DFT results

* 4H-zinc(II) sulfide in P6_3mc, started as P63mc: PET-OMAD-S (machine-learned potential) bulk modulus 76 GPa; vs measured: ZnS (sphalerite, F-43m): bulk modulus 77.1 GPa (298 K, adiabatic, from single-crystal constants)
* antifluorite potassium selenide: DFT-PBEsol bulk modulus 18 GPa
* Ca2Pd2Ag in Immm: PET-OMAD-S (machine-learned potential) bulk modulus 70 GPa
* rock-salt lead(II) selenide in Fm-3m, at 6 GPa: DFT-PBEsol bulk modulus 80 GPa; vs measured: PbSe (cubic, Fm-3m) at ambient pressure: bulk modulus 47.7 GPa (from single-crystal elastic constants)
* RuAl2 in I4/mmm: PET-OMAD-S (machine-learned potential) bulk modulus 167 GPa
* CaLa in P4/mmm: DFT-PBEsol bulk modulus 24 GPa
* LiBi in P4/mmm: PET-OMAD-S (machine-learned potential) bulk modulus 38 GPa
* ZnGeN2 in R-3m: DFT (LDA) bulk modulus 231 GPa
* NaYSe2 in R-3m: PET-OMAD-S (machine-learned potential) bulk modulus 38 GPa
* ilmenite-type magnesium metasilicate: DFT-PBEsol bulk modulus 202 GPa; vs measured: bulk modulus 219 GPa (single crystal, high-pressure single-crystal X-ray diffraction)
* KLiTe in P4/nmm: PET-OMAD-S (machine-learned potential) bulk modulus 20 GPa
* MoGeSi in P4/nmm: DFT-PBEsol bulk modulus 196 GPa
* RuIrAgMo in P3m1: PET-MAD-S 1.6 (machine-learned potential) bulk modulus 208 GPa
* Sc2YN3 in I4/mmm: PET-OMAD-S (machine-learned potential) bulk modulus 182 GPa
* Hf2TiNbN4 in I-4m2: DFT-PBEsol bulk modulus 295 GPa
* CsCl-type MgPd in Pm-3m: DFT-PBEsol bulk modulus 106 GPa